Calculated properties

According to rMS-RPBEl, cubic Ba2 Bi1 O6 Sc1 (Fm3̄m) (remark: doubtful) has a directional harmonic mean hole mass ⟨1/m_h*⟩⁻¹ of 1.214 m0. According to r²SCAN, rhombohedral In2 Mg2 O5 (R3m) (uniaxially strained by +1.5% along [0001]) has an E_strained − E_unstrained of 1.555 meV per atom and an axial stress under uniaxial loading (tensile positive) of 2.578 GPa. According to LDA, rhombohedral Al3 As3 Ga4 Sb4 (R3m) (in the unit cell of Ga₄Al₃P₃Sb₄) has a computed band gap of 0.00 eV. According to r²SCAN, rhombohedral Au1 O1 S1 Y1 (R3̄m) has a density of 7.945 g/cm³, an average nearest-neighbour interatomic distance of 2.437 angstrom, an a-axis length of 3.841 angstrom, a cell length c of 32.78 angstrom and an average Au-site bond length (7 nearest neighbors) of 2.764 angstrom. At the MACE-MPA-0 (machine-learned potential) level, cubic Ca4 Cu1 (Pm3̄m) shows a min. optical phonon freq. at Γ (imag. as negative) of 52.17 1/cm. According to PBEsol, LiCuP2 (C2/m) has a Hill-averaged shear modulus G_H of 23.05 GPa, a polycrystalline Young's modulus (Hill) of 58.08 GPa, a Hill-averaged Poisson ratio of 0.260, a polycrystalline P-wave velocity of 4.694 km/s, a polycrystalline shear wave velocity of 2.673 km/s and a θ_D from elastic constants of 343.7 K. At the PBEsol level, Ag3VS3Se (R3m) (remark: doubtful) shows a static dielectric constant κ of 6.9. According to PET-OMat-S (machine-learned potential), orthorhombic Ca2 Pd3 (Immm) (remark: without LO-TO splitting) has a top zone-centre optical mode of 215 1/cm. When Ba2LaRuO6 (P-1) at ambient pressure is measured, the volume is 15.59 Å³/atom (diffraction). According to HSE06, Ba2LaRuO6 (P-1) (at 16 GPa) (remark: not the ground state) has a volume of 14.1 A^3/atom. At the r²SCAN level, trigonal As1 In6 N1 P4 (P3m1) shows a ΔH_f of -0.22 eV per atom. At the optB86b-vdW level, FeCo3Pt2 (P2/m) shows a total magnetic moment per atom of 1.39 μB per atom. According to HSE06+D3(BJ), monoclinic Al1 Bi1 Br1 S4 Sb1 (Cm) ((001) biaxial strain, ε_∥ = -2.4%, ε_⊥ = 0) has a computed direct band gap of 2.198 eV, an E_strained − E_unstrained of 11.54 meV per atom and a mean in-plane stress σ_∥ (positive = tensile) of -3.735 GPa. In the lab, Ta2Ni (I4/mcm) shows a volume of 15.55 Å³/atom (diffraction). According to EAM (force field), CuAl2-type Ta₂Ni (I4/mcm) has a volume of 15.4 A^3/atom. According to r2SCAN+SOC, hexagonal Cu₃Sb (tricopper antimonide) (P6₃/mmc) has a volume of 14.6 A^3/atom. According to r²SCAN, orthorhombic Al1 Ga2 N4 Sc1 (Amm2) (uniaxially strained by +1.5% along [100]) has an a-axis length of 3.278 angstrom, a unit-cell parameter b of 6.533 angstrom, a cell length c of 8.986 angstrom, a density of 4.615 g/cm³, an average nearest-neighbour interatomic distance of 1.938 angstrom and a minimum first-shell distance around Sc of 2.033 angstrom. According to PET-MAD-S 1.6 (machine-learned potential), monoclinic Ir2 Ru4 Ta1 W1 (C2/m) has a bulk modulus K of 266 GPa. At the HSE06 level, Cs2SrF4 (I4/mmm) shows a computed band gap of 7.60 eV. At the PBEsol level, ScIn2BN4 (C2/m) shows a ΔH_f of 0.03 eV per atom. According to rMS-RPBEl, rhombohedral Ga5 N4 Sb1 (R3m) (remark: doubtful) has an average DOS within approximately ±0.2 eV of the Fermi level of 0.128 states/eV per atom. According to PBEsol, tetragonal Rh1 Ta5 (P4/mmm) has a min. optical phonon freq. at Γ (imag. as negative) of 73.38 1/cm, a phonon resistivity ρ_ph perpendicular to c at T = 300 K of 15.15 micro-ohm cm, a ρ_ph(300 K) along c of 34.12 micro-ohm cm, an electron-phonon interaction constant lambda of 0.577 and an electron mean free path at 300 K of 5.546 nm. According to r²SCAN, MgCN2 (R-3m) (at 12 GPa) has a m_e* of 0.95 m0. According to PET-OMat-S (machine-learned potential), hexagonal Hf1 Mo1 Ni6 (P6̄m2) has a Hill-averaged shear modulus G_H of 83.27 GPa, a polycrystalline Young's modulus (Hill) of 219.9 GPa, a C11 of 328.2 GPa, a C12 of 149.3 GPa, a C13 of 134.4 GPa and a C33 of 343.4 GPa. According to r²SCAN, chalcopyrite CuBSe₂ (remark: without LO-TO splitting) has a top zone-centre optical mode of 579 1/cm. According to PET-OMat-S (machine-learned potential), CdHg4Se4Te (Imm2) has a ΔH_f of -0.25 eV per atom. According to HSE06, V2NiSi2 (Immm) has a ΔH_f of -0.57 eV per atom. At the PBEsol+SOC level, cubic Hf2 V1 W1 (Fm3̄m) shows an average DOS within approximately ±0.2 eV of the Fermi level of 1.284 states/eV per atom, a maximum atom-resolved spin moment of 1.928 Bohr magnetons and a maximum absolute m_orb over all atomic sites of 0.128 Bohr magnetons. At the PBEsol level, tetragonal Ba1 Ga2 Sn2 Sr1 (P4mm) (in the unit cell of BaSrGa₂Al₂) shows an average DOS within approximately ±0.2 eV of the Fermi level of 0.681 states/eV per atom, a Drude plasma energy ħω_p averaged over directions of 4.211 eV, a Drude plasma frequency for light polarized in the basal plane of 4.902 eV, a c-axis unscreened plasma energy of 2.266 eV, a ρ_0λ averaged over transport directions of 16.17 10⁻¹⁶ Ω m² and an in-plane ρλ product of 12.73 10⁻¹⁶ Ω m². According to r²SCAN, monoclinic Ge1 Hf4 Si3 (Pm) (in the unit cell of Pt₄Si₃Ge) has an average DOS within approximately ±0.2 eV of the Fermi level of 0.254 states/eV per atom. At the HSE06 level, hexagonal Al6 Co1 Ga2 (P6̄2m) shows a computed band gap of 0.00 eV. According to PET-MAD-S 1.6 (machine-learned potential), cubic Cs2 F6 Na1 Zn1 (Fm3̄m) has a volume of 16.4 A^3/atom. At the HSE06 level, spinel CdAl2O4 (Fd-3m) (+4.5% shear strain between [110] and [001]) shows a computed direct band gap of 4.262 eV. According to r²SCAN, cubic Cu4 Pd1 Sb1 (F4̄3m) has an a-axis length of 6.916 angstrom, a density of 9.684 g/cm³, an average nearest-neighbour interatomic distance of 2.579 angstrom, a minimum first-shell distance around Cu of 2.435 angstrom and a maximum first-shell Cu–neighbour separation r_max of 2.456 angstrom.